[GGA-PBE] K3 Li1 S4 Si1 (C2, monoclinic): cell volume per atom = 26.7 Å³/atom
[r2SCAN+rVV10] Tl2HgTe4 (I-42d): cell volume per atom = 35.2 Å³/atom
[HSE] As1 Li1 Na2 S4 (I-42m, tetragonal): cell volume per atom = 22.8 Å³/atom
[r²SCAN] B1 Li1 O6 Si2 (C2, monoclinic): cell volume per atom = 10.7 Å³/atom [experimental value: B1 Li1 O6 Si2 (P21): volume 11.12 Å³/atom (diffraction)]
[r2SCAN+rVV10] As2 Cs1 Fe2 (I4/mmm, tetragonal), spin-restricted: cell volume per atom = 21.3 Å³/atom
[r²SCAN] Fe1 Mn2 Na3 Sb3 (Cmme, orthorhombic): cell volume per atom = 24.1 Å³/atom
[HSE] LaTiTaO6 (P312): cell volume per atom = 13.5 Å³/atom
[r2SCAN+D4] C2HNBr3 (P-1, triclinic): cell volume per atom = 20.7 Å³/atom
[r2SCAN+rVV10] Sr3Fe2O5Cl2 (I4/mmm): cell volume per atom = 15.2 Å³/atom [experimental value: volume 15.31 Å³/atom (diffraction)]
[r²SCAN] silver ferricyanide (P-31m, trigonal): cell volume per atom = 17.9 Å³/atom
[r²SCAN] LiLu2Pt3 (P63/mmc): cell volume per atom = 17.3 Å³/atom
[r2SCAN+U] LiFe2O2(PO4) (C222): cell volume per atom = 9.8 Å³/atom
[r2SCAN+rVV10] Sillén X1 phase BaBiO2Br: cell volume per atom = 22.7 Å³/atom
[GGA-PBE] Cs1 F6 Mo1 Zn1 (Imma, orthorhombic): cell volume per atom = 17.6 Å³/atom
[HSEsol] Cs2CuSbCl6 (Fm-3m): cell volume per atom = 27.4 Å³/atom
[HSE] Cs1 Cu1 O2 (Cmcm, orthorhombic): cell volume per atom = 22.1 Å³/atom [experimental value: volume 21.59 Å³/atom (diffraction)]
[GGA-PBE] CaCr3O4 (Pm-3n): cell volume per atom = 11.3 Å³/atom
[GGA-PBEsol] Ca1 Cd1 H4 O8 Si2 (P1, triclinic): cell volume per atom = 9.5 Å³/atom
[r²SCAN] sodium gallium hydride (P3121, trigonal): cell volume per atom = 12.9 Å³/atom [experimental value: NaGaH4 (Cmcm): volume 13.32 Å³/atom (diffraction)]
[r²SCAN] Cu1 Fe1 O6 Sr2 (P4/mmm, tetragonal): cell volume per atom = 11.1 Å³/atom
[r2SCAN+rVV10] Cu3 P1 S3 Se1 (Pmn21, orthorhombic): cell volume per atom = 17.6 Å³/atom
[r²SCAN] Be(BF4)F (P212121): cell volume per atom = 11.5 Å³/atom
[r2SCAN+rVV10] As4 Cs2 Mn4 Sr1 (I4/mmm, tetragonal): cell volume per atom = 25.0 Å³/atom
[r²SCAN] C1 Gd5 Ge3 (P63/mcm, hexagonal): cell volume per atom = 23.3 Å³/atom
[r2SCAN+rVV10] BeNb4Te2Cl2 (I4/mmm): cell volume per atom = 23.1 Å³/atom
[r2SCAN+rVV10] La3 Se3 Sn1 (R3c, rhombohedral): cell volume per atom = 27.8 Å³/atom
[r2SCAN+rVV10] K2Ag2GeS4 (Fddd): cell volume per atom = 24.2 Å³/atom [experimental value: K2Ag2GeS4 (C2/c): volume 24.66 Å³/atom (diffraction)]
[r²SCAN] Gd1 N4 Nb1 Ti1 (I212121, orthorhombic): cell volume per atom = 13.0 Å³/atom
[r²SCAN] H4 Hf1 V2 (I41/a, tetragonal): cell volume per atom = 8.1 Å³/atom
[HSE] Cl1 Lu3 O4 (Cm, monoclinic): cell volume per atom = 15.0 Å³/atom
[r2SCAN+U] Ag1 Mn1 O2 (C2/m, monoclinic): cell volume per atom = 12.3 Å³/atom
[r²SCAN] zirconium nitride chloride (R-3m, rhombohedral): cell volume per atom = 18.0 Å³/atom [experimental value: volume 17.29 Å³/atom (diffraction)]